Q: What does PBE give for zinc-blende boron phosphide?
A: The shear modulus (Hill average) is 162.2 GPa, the Young's modulus (Hill average) is 364.7 GPa, the elastic constant C11 is 339.8 GPa, the elastic constant C12 is 72.80 GPa and the elastic constant C44 is 184.8 GPa.
In the lab, it shows a shear modulus of 136 GPa, a Young's modulus of 362 GPa (polycrystal, nanoindentation), a C11 of 315 GPa (cubic, single crystal, 298 K), a C12 of 100 GPa (293 K) and a C44 of 160 GPa (293 K).

Q: What does SevenNet-l3i5 (machine-learned potential) give for Ti2RuMo (#123)?
A: The shear modulus (Hill average) is 49.14 GPa, the Young's modulus (Hill average) is 135.7 GPa, the elastic constant C11 is 265.1 GPa, the elastic constant C12 is 151.4 GPa, the elastic constant C13 is 147.3 GPa and the elastic constant C33 is 279.6 GPa.

Q: What does PET-MAD-S 1.6 (machine-learned potential) give for PtAg (#123)?
A: The shear modulus (Hill average) is 36.84 GPa, the Young's modulus (Hill average) is 102.2 GPa, the elastic constant C11 is 238.6 GPa, the elastic constant C12 is 99.72 GPa, the elastic constant C13 is 129.9 GPa and the elastic constant C33 is 168.7 GPa.

Q: What does PET-OMAD-S (machine-learned potential) give for zinc telluride (#216) (at p = 2 GPa)?
A: The shear modulus (Hill average) is 23.26 GPa, the Young's modulus (Hill average) is 61.52 GPa, the elastic constant C11 is 76.71 GPa, the elastic constant C12 is 48.13 GPa, the elastic constant C44 is 32.26 GPa and the Poisson's ratio (Hill average) is 0.322.
Experimentally, ZnTe (F-43m) at ambient pressure has a shear modulus of 23.5 GPa, a C11 of 71.3 GPa (300 K) and a Poisson's ratio of 0.3 (isotropic average of measured elastic constants). Experimentally, ZnTe (cubic, F-43m) at ambient pressure has a C44 of 31.2 GPa. Experimentally, ZnTe (zincblende, F-43m) at ambient pressure has a Young's modulus of 64 GPa (isotropic polycrystal average) and a C12 of 40.8 GPa (298 K).